Formula	Symmetry	Case	Theory	Remark	Result	expt.
monoclinic ordered Ga0.5Al0.5N	Cm, No. 8	uniaxial [010] strain of +1%	GGA-PBEsol	-	a-axis length 16.29 Å; b lattice parameter 3.178 Å; lattice parameter c 5.085 Å; density 4.721 g/cm³; average nearest-neighbor distance 1.907 Å; d_min(Ga–first shell) 1.939 Å	-
h-boron nitride	P63/mmc, No. 194	ε = +1.6% along [1-100], all other strain components zero	GFN1-xTB (tight binding)	-	lowest ω_opt(Γ) (< 0 if imaginary) 18.85 1/cm	-
cubic Ir2MgO4	Fd-3m, No. 227	-	GGA-PBE	-	formation energy -1.1 eV atom⁻¹	-
trigonal Al3YLa2O9	P-3m1, No. 164	uniaxial [11-20] strain of +1.6%	r²SCAN+D3(BJ)-ATM	-	hole effective mass m_h* harmonically averaged over directions 0.874 m_e; E(ε) − E(0) 3.062 meV atom⁻¹; σ (uniaxial, tension positive) 5.780 GPa	-
orthorhombic Al2Ni2CoTi	Amm2, No. 38	-	GGA-PBEsol	-	cell volume per atom 12 Å^3/atom	-
Fe4P	Pm-3m	-	PET-OMat-S (machine-learned potential)	without LO-TO splitting	top zone-centre optical mode 589 1/cm	-
monoclinic PdCoFe2B2	Cm, No. 8	at the lattice parameters of Fe2CoNiB2	GGA-PBEsol	-	density of states within about 0.2 eV of the Fermi energy 0.875 states/eV per atom; spin polarization P close to the Fermi level -41.41 %; largest on-site spin moment 1.817 Bohr magnetons	-
CdI2 (cadmium diiodide)	-	nanosheet, biaxially strained in plane by +3%	SevenNet-0 (machine-learned potential)	-	lowest ω_opt(Γ) (< 0 if imaginary) 42.91 1/cm	-
4H-carborundum	P63mc, No. 186	+1% isotropic strain within the (11-20) plane	GFN1-xTB (tight binding)	-	hole effective mass m_h* harmonically averaged over directions 1.002 m_e; E(ε) − E(0) 3.163 meV atom⁻¹; avg. in-plane stress (+ = tension) 4.438 GPa	unstrained SiC (4H, P63mc): hole mass = 1 m_e (300 K)
hexagonal PdCo	P-6m2, No. 187	-	GGA-PBE	-	formation energy 0.1 eV atom⁻¹	-
MgSnGe2O4	I4mm	at 1 GPa	rev-vdW-DF2	-	a-axis length 3.717 Å; lattice parameter c 17.59 Å; density 4.814 g/cm³; average nearest-neighbor distance 2.052 Å; d_min(Mg–first shell) 1.963 Å; longest center-to-vertex distance in the Mg coordination polyhedron 1.963 Å	-
monoclinic ordered TiSi0.625Ge0.375	Cm, No. 8	-	GGA-PBE	-	density of states within about 0.4 eV of the Fermi energy 0.592 states/eV per atom	-
SnGeO4	Cmmm	+0.75% uniaxial strain along [010]	GGA-PBE	-	longest center-to-vertex distance in the O coordination polyhedron 2.125 Å; mean lateral strain ε_lat -0.054 %	-
rhombohedral Sb10Te3	R-3m, No. 166	-	PBE+D3(BJ)	-	cell volume per atom 30 Å^3/atom	volume = 30.84 Å³/atom (293 K, diffraction)
SnYSbS4	-	nanosheet	GLLB-SC	-	theoretical direct band gap 1.717 eV	-
ZrSSe	R3m	on the lattice of SnSSe	GGA-PBE	doubtful: differences from other cells or methods may come from unequal k-meshes, smearings or other settings	stiffness matrix element C44 20.24 GPa	-
tetragonal LuTaO4 (lutetium orthotantalate)	I-4m2, No. 119	at the lattice parameters of ScTaO4	MACE-MPA-0 (machine-learned potential)	-	bulk modulus K 220 GPa	-
monoclinic In2Cu3ScO6	C2/m, No. 12	-	GGA-PBEsol	-	a-axis length 5.680 Å; b lattice parameter 9.841 Å; lattice parameter c 6.022 Å; density 5.831 g/cm³; average nearest-neighbor distance 1.902 Å; β (conventional cell) 108.3 °	-
Ba3Zr2TiO9	P4/mmm	+0.5% uniaxial strain along [110]	r²SCAN	-	a-axis length 4.159 Å; lattice parameter c 12.36 Å; density 6.108 g/cm³; average nearest-neighbor distance 2.211 Å; d_min(Ba–first shell) 2.846 Å; longest center-to-vertex distance in the Ba coordination polyhedron 2.978 Å	-
PbCd3S4	R3m	-	DFT-LDA	-	effective mass of electrons 0.25 m_e	-
L10 manganese aluminum	-	-	r²SCAN+rVV10	-	magnetization M 1.3 μB per atom	-
tetragonal TiHfC2O8	I-4m2, No. 119	under 1.5 GPa pressure	GGA-PBEsol	-	a-axis length 6.255 Å; lattice parameter c 5.310 Å; density 6.047 g/cm³; average nearest-neighbor distance 1.505 Å	-
trigonal Ge2Y2Te5	P-3m1, No. 164	-1.5% isotropic strain within the (0001) plane	rVV10	-	cell volume per atom 32 Å^3/atom	-
trigonal Cd2SnSeTe2	P-3m1, No. 164	-	PET-OMat-S (machine-learned potential)	-	cell volume per atom 28 Å^3/atom	-
monoclinic Ge5Si6C5	Cm, No. 8	under 12 GPa pressure	GFN1-xTB (tight binding)	-	density of states within about 0.4 eV of the Fermi energy 0.206 states/eV per atom	-
Fe3AlO6	R3	-	rigid-ion Morse (force field)	-	lowest ω_opt(Γ) (< 0 if imaginary) 218.2 1/cm	-
SiO2	P6222	-	GGA-PBEsol	-	effective mass of electrons 0.83 m_e	SiO2 (amorphous): electron mass = 0.5 m_e (film, tunnelling effective mass, thermally grown thin oxide, Fowler-Nordheim tunnelling)
tetragonal AlFe2Mn	I4/mmm, No. 139	+0.75% isotropic strain within the (100) plane	DFT-LDA	-	magnetization M 0.0 μB per atom	unstrained AlFe2Mn (Fm-3m): saturation moment per atom = 0.3425 μB (2 K, spontaneous magnetization)
hexagonal In2SrAs2	P63/mmc, No. 194	uniaxial [11-20] strain of -1.2%	MACE-MPA-0 (machine-learned potential)	-	lowest ω_opt(Γ) (< 0 if imaginary) 30.73 1/cm	-
cubic ordered Sn0.5Ge2.5N4	F-43m, No. 216	-	WC	-	effective mass of electrons 0.14 m_e	-
ScCu2InO4	P-3m1	-1.5% biaxial strain in the (0001) plane	GGA-PBEsol	-	E(ε) − E(0) 4.965 meV atom⁻¹	-
monoclinic NiCo5Ir2	C2/m, No. 12	uniaxial [100] strain of -1.6%	MACE-MPA-0 (machine-learned potential)	-	E(ε) − E(0) 3.419 meV atom⁻¹; σ (uniaxial, tension positive) -5.681 GPa	-